Calculated properties

formula & space group & system & theory & remark & result & experimental value \\
\hline
SnSi$_7$ & Amm2 & - & vdW-DF-cx & doubtful: the gap is so narrow that the bands may be crossed or inverted & calculated lowest direct band-gap energy E$_{dir}$ 0.276 eV & - \\
NaSrAs & F-43m & on the lattice of NaSrP & r²SCAN & - & calculated lowest direct band-gap energy E$_{dir}$ 2.117 eV & - \\
In2Al2NSb3 & Amm2 & - & LDA & doubtful: the gap is so narrow that the bands may be crossed or inverted & calculated lowest direct band-gap energy E$_{dir}$ 0.343 eV & - \\
Li$_2$In$_2$TeSe$_3$ & C2 & - & GGA-PBEsol & - & calculated lowest direct band-gap energy E$_{dir}$ 1.452 eV & - \\
KNa$_4$Br$_5$ & R-3m & - & HSE06 & - & calculated lowest direct band-gap energy E$_{dir}$ 5.307 eV & - \\
Sn$_3$SeS$_5$ & R3 & -2.25% uniaxial strain along [11-20], other dimensions held & rVV10 & - & calculated lowest direct band-gap energy E$_{dir}$ 1.007 eV & - \\
SrPdH$_4$ & Immm & - & r2SCAN+rVV10 & - & calculated lowest direct band-gap energy E$_{dir}$ 2.415 eV & - \\
Be5Pt & F-43m & -3.6% biaxial strain in the (001) plane, other dimensions held & r²SCAN & doubtful: the gap is so narrow that the bands may be crossed or inverted & calculated lowest direct band-gap energy E$_{dir}$ 0.765 eV & - \\
BaZnAsI & R-3m & - & r2SCAN0 & - & calculated lowest direct band-gap energy E$_{dir}$ 1.847 eV & - \\
V$_2$MoO$_8$ & Cmm2 & +2% biaxial strain in the (001) plane, other dimensions held & mTASK & - & calculated lowest direct band-gap energy E$_{dir}$ 2.095 eV & - \\
Li$_2$ScYSe$_4$ & P2/m & - & DD-PBE0 & - & calculated lowest direct band-gap energy E$_{dir}$ 2.305 eV & - \\
2H-SiC & P6$_3$mc & -1.2% uniaxial strain along [1-100] & HSE06 & - & calculated lowest direct band-gap energy E$_{dir}$ 5.120 eV & unstrained SiC (3C, F-43m): smallest direct gap = 6.0 eV (298 K) \\
BaW$_2$O$_6$ & C2/m & - & r²SCAN & - & calculated lowest direct band-gap energy E$_{dir}$ 1.666 eV & - \\
Y$_2$ScInN$_4$ & I4/mmm & at 9 GPa & DD-RSH-CAM & - & calculated lowest direct band-gap energy E$_{dir}$ 1.825 eV & - \\
BSi$_2$P & I-42d & at 6 GPa & HSE06 & - & calculated lowest direct band-gap energy E$_{dir}$ 0.846 eV & - \\
CuAlSTe & Cc & +1% biaxial strain in the (001) plane & HSE06 & - & calculated lowest direct band-gap energy E$_{dir}$ 2.446 eV & - \\
GePtO$_4$ & I4$_1$md & - & GGA-PBEsol & - & calculated lowest direct band-gap energy E$_{dir}$ 0.891 eV & - \\
AgCuIn$_2$Se$_4$ & I-4 & +3% shear strain between [001] and [100] & HSE06 & - & calculated lowest direct band-gap energy E$_{dir}$ 0.815 eV; total energy per atom referenced to zero strain 2.017 meV per atom; shearing stress (τ) 0.814 GPa & AgCuIn2Se4 (alloy, I-42d): band gap = 1.09 eV (film, 300 K, optical transmission) \\
Cd5HgZn2S8 & P3m1 & - & HSE06 & - & calculated lowest direct band-gap energy E$_{dir}$ 1.728 eV & - \\
Ti$_2$Pt$_2$S$_3$Se$_5$ & Pm & +2.25% uniaxial strain along [001], other dimensions held & HSE06+D3(BJ) & doubtful & calculated lowest direct band-gap energy E$_{dir}$ 0.242 eV & - \\
Zn$_3$InGaS$_6$ & R3m & - & r²SCAN & doubtful: the gap is so narrow that the bands may be crossed or inverted & calculated lowest direct band-gap energy E$_{dir}$ 0.059 eV & - \\
Ga$_3$AlPAs$_3$ & R3m & - & HSE06 & - & calculated lowest direct band-gap energy E$_{dir}$ 1.835 eV & - \\
TlNbOBr$_4$ & C2 & +5.4% shear strain between [010] and [100] & HSE06 & - & calculated lowest direct band-gap energy E$_{dir}$ 2.098 eV & - \\
CsO4I & F-43m & - & RS-DDH & - & calculated lowest direct band-gap energy E$_{dir}$ 7.206 eV & - \\